Comparing methods with experiment: C44

### trigonal K3NaCr2O8
| source | value | notes |
|---|---|---|
| r²SCAN | 15.9 GPa | calculated |
| measured | 15.1 GPa | 295 K, ultrasonic pulse-echo |

### pyrochlore Tb2Ti2O7
| source | value | notes |
|---|---|---|
| r²SCAN | 108 GPa | calculated |
| measured | 97.2 GPa | at room temperature, by resonant ultrasound spectroscopy, on a single crystal |
| measured | 97.25 GPa | single crystal, 300 K, resonant ultrasound spectroscopy |

### Tl3AsSe3 (R3m)
| source | value | notes |
|---|---|---|
| revPBE+D3 | 8.9 GPa | calculated |
| PBEsol | 7.4 GPa | calculated |
| r²SCANh | 6.3 GPa | calculated |
| r²SCAN | 6.1 GPa | calculated |
| HSE06 | 4 GPa | calculated |
| PBE | 3.3 GPa | calculated |
| r²SCAN+rVV10 and r²SCAN | 8.3 GPa | calculated |
| LDA | 8.6 GPa | calculated |
| measured | 8.15 GPa | acoustic velocity |

### Ba (Im-3m)
| source | value | notes |
|---|---|---|
| PBEsol | 11.27 GPa | calculated |
| PBE | 10.39 GPa | calculated |
| PET-OMat-S (machine-learned potential) | 8.81 GPa | calculated |
| PBE0 | 10.5 GPa | calculated |
| LDA | 12.07 GPa | calculated |
| HSE06 | 10.1 GPa | calculated |
| optB88-vdW | 10.18 GPa | calculated |
| r²SCAN | 9.26 GPa | calculated |
| measured | 9.5 GPa | single crystal |
| measured | 10 GPa | bcc |

### CsC8 (P6222)
| source | value | notes |
|---|---|---|
| r²SCAN | 4.5 GPa | calculated |
| measured | 3.07 GPa | stage-1, 295 K, from TA phonon dispersion slope, inelastic neutron scattering |

### cubic CsPbBr3 (Pm-3m)
| source | value | notes |
|---|---|---|
| r²SCAN+rVV10 | 4.8 GPa | calculated |
| PBEsol+D3 | 6.41 GPa | calculated |
| LDA | 3.83 GPa | calculated |
| HSE06 | 4.61 GPa | calculated |
| PBEsol | 3.95 GPa | calculated |
| PET-OMat-S (machine-learned potential) | 4.27 GPa | calculated |
| r²SCAN | 4.86 GPa | calculated |
| PBE | 4.27 GPa | calculated |
| measured | 2.45 GPa | at 420 K, by inelastic neutron scattering, on a single crystal |

### dolomite CaMg(CO3)2 (R-3)
| source | value | notes |
|---|---|---|
| PBE | 36.6 GPa | calculated |
| LDA | 45.7 GPa | calculated |
| PBE0 | 40.7 GPa | calculated |
| HSE06 | 40.4 GPa | calculated |
| r²SCAN+rVV10 | 44.2 GPa | calculated |
| r²SCANh | 43.1 GPa | calculated |
| revPBE+D3 | 40.1 GPa | calculated |
| r²SCAN+D3 | 43.8 GPa | calculated |
| measured | 39.8 GPa | dolomite |
| measured | 39.1 GPa | Brillouin scattering |
| measured | 40.5 GPa | Brillouin scattering |

### rutile NiF2
| source | value | notes |
|---|---|---|
| LDA | 41.9 GPa | calculated |
| AM05 | 41 GPa | calculated |
| PBE | 39.4 GPa | calculated |
| vdW-DF3-opt2 | 39.6 GPa | calculated |
| HSE06 | 45.3 GPa | calculated |
| PBE0 | 45.6 GPa | calculated |
| r²SCAN | 44.3 GPa | calculated |
| PBEsol | 41.2 GPa | calculated |
| measured | 46.5 GPa | 300 K, ultrasonic pulse superposition |

### CsCl-type TiCo
| source | value | notes |
|---|---|---|
| LDA | 59.2 GPa | calculated |
| r²SCAN+D4 | 92.4 GPa | calculated |
| HSE06 | 116 GPa | calculated |
| RPBE | 67.03 GPa | calculated |
| PBEsol | 64.82 GPa | calculated |
| HSE06+D3 | 128 GPa | calculated |
| PBE | 66.94 GPa | calculated |
| r²SCAN | 89.8 GPa | calculated |
| measured | 68 GPa | rectangular parallelepiped resonance |

### Sm3Ga5O12 garnet
| source | value | notes |
|---|---|---|
| r²SCAN | 88.4 GPa | calculated |
| measured | 86 GPa | garnet |
| measured | 86.04 GPa | garnet, single crystal, 293 K |

### Mn3Sn (P63/mmc)
| source | value | notes |
|---|---|---|
| HSE06 | 37.7 GPa | calculated |
| PBEsol | 36.8 GPa | calculated |
| vdW-DF3-opt2 | 33.6 GPa | calculated |
| LDA | 30.9 GPa | calculated |
| BLYP | 43.6 GPa | calculated |
| optB86b-vdW | 34.4 GPa | calculated |
| r²SCAN | 41.9 GPa | calculated |
| PBE | 34.6 GPa | calculated |
| measured | 52 GPa | hexagonal kagome, antiferromagnetic, single crystal, 300 K, resonant ultrasound spectroscopy |

### CeB6 (Pm-3m)
| source | value | notes |
|---|---|---|
| BEEF-vdW | 82.7 GPa | calculated |
| PBEsol | 73.3 GPa | calculated |
| vdW-DF-cx | 74.3 GPa | calculated |
| LDA | 78.6 GPa | calculated |
| PBE+D3 | 75.4 GPa | calculated |
| PBE | 72.44 GPa | calculated |
| r²SCAN | 83.08 GPa | calculated |
| rVV10 | 73.2 GPa | calculated |
| measured | 81 GPa | experiment of Lüthi et al. 1984 |
| measured | 78 GPa | experiment of Nakamura et al. 1994 |
| measured | 79 GPa | CsCl-type |

### rutile-type MnF2
| source | value | notes |
|---|---|---|
| LDA | 26.2 GPa | calculated |
| r²SCAN+rVV10 | 28.1 GPa | calculated |
| PBEsol | 25.8 GPa | calculated |
| HSE06 | 29.8 GPa | calculated |
| PBE | 25.5 GPa | calculated |
| rVV10 | 24.8 GPa | calculated |
| r²SCAN | 27.9 GPa | calculated |
| PBE0 | 29.7 GPa | calculated |
| measured | 30 GPa | rutile, single crystal, ultrasonic light diffraction |
| measured | 30.9 GPa | rutile, single crystal, resonance frequency |
| measured | 32.01 GPa | single crystal, 200 K, ultrasonic velocity |

### BaB2O4 (R3c)
| source | value | notes |
|---|---|---|
| r²SCAN | 2 GPa | calculated |
| measured | 7.8 GPa | β, single crystal, 298 K |

### TbB6 (Pm-3m)
| source | value | notes |
|---|---|---|
| r²SCAN | 44.5 GPa | calculated |
| measured | 39 GPa | single crystal, 200 K, ultrasonic |

### portlandite Ca(OH)2
| source | value | notes |
|---|---|---|
| vdW-DF2 | 10.9 GPa | calculated |
| PBE0 | 8.8 GPa | calculated |
| r²SCAN+rVV10 | 15.2 GPa | calculated |
| PBE | 7.6 GPa | calculated |
| vdW-DF3-opt2 | 13.4 GPa | calculated |
| B3LYP | 6.7 GPa | calculated |
| r²SCAN | 11.9 GPa | calculated |
| PBEsol | 10.5 GPa | calculated |
| measured | 12 GPa | portlandite, single crystal, Brillouin spectroscopy |